Simulation summary

Q: What does HSE06 give for P_S in rhombohedral sodium sulfhydrate in No. 160 (1 of 12 replaced) (remark: doubtful: it includes the strain energy of another functional's geometry)?
A: The substitutional energy is 3.06 eV.

Task: estimate the HSE06 result for the monoclinic K₂RuBr₆ (001) surface in No. 12 (d_slab = 11.8 Å).
Answer: magnetic moment per atom 0.22 μB/atom

Task: estimate the PBEsol result for hexagonal dilithium peroxide in No. 187.
Answer: cell volume per atom 8.2 Å³/atom
When LiO (P63/mmc) is measured, the volume is 8.47 Å³/atom (diffraction).

Task: estimate the PBEsol result for the orthorhombic BaCo₂Ga₅ (100) surface in No. 71 (d_slab = 8.1 Å).
Answer: surface energy per unit area 1.19 J/m²

Q: What does SG4 give for hexagonal HfTiGe in No. 189 (remark: doubtful: it includes the strain energy of another functional's geometry)?
A: The ΔHf is -0.80 eV per atom.

Task: estimate the vdW-DF3-opt1 result for a slab cut parallel to the (112̄0) plane of Ru₂Co₂NiAl₅ (approximately 8 Å thick, indexed in the unit cell of the ordered structure).
Answer: vacuum work function 4.99 eV

Q: What does HSE06 give for the triclinic W₂RuSe₄ (010) surface in No. 2 (d_slab = 13.2 Å)?
A: The avg. NN distance rNN is 2.498 angstrom, the geometric slab thickness excluding atomic radii is 11.67 angstrom and the minimum distance between any two atoms is 2.467 angstrom.

Task: estimate the HSE06 result for monoclinic SrYCuS₃ in No. 11.
Answer: computed minimum direct band gap 1.751 eV

Task: estimate the PET-OMat-S (machine-learned potential) result for a neutral Si-on-Te antisite (site 2 of 2) in Y6SiTe3S2 in C2/m (36-atom cell, from the pure elements).
Answer: energy of formation 1.32 eV

Task: estimate the PET-OMat-S (machine-learned potential) result for the monoclinic Co₄PdNi₃ (010) surface in No. 12 (d_slab = 5.0 Å).
Answer: surface energy per unit area 2.20 J/m²

Q: What does PBEsol give for the tetragonal PuRu₂Si₂ (100) surface in No. 139 (d_slab = 8.2 Å)?
A: The surface energy per unit area is 2.28 J/m².

Task: estimate the MS-B86bl result for the (101) surface of Mg4GaSn5 in P4/mmm (9.9 Å film) (remark: doubtful).
Answer: DOS within ~0.2 eV of EF 0.450 states/eV per atom